{"compound": "TiCl₃", "space_group": "C2/m", "method": "r2SCAN+rVV10", "volume per atom [Å3/atom]": 23.7, "lab value": "volume 23.39 Å³/atom (diffraction)"}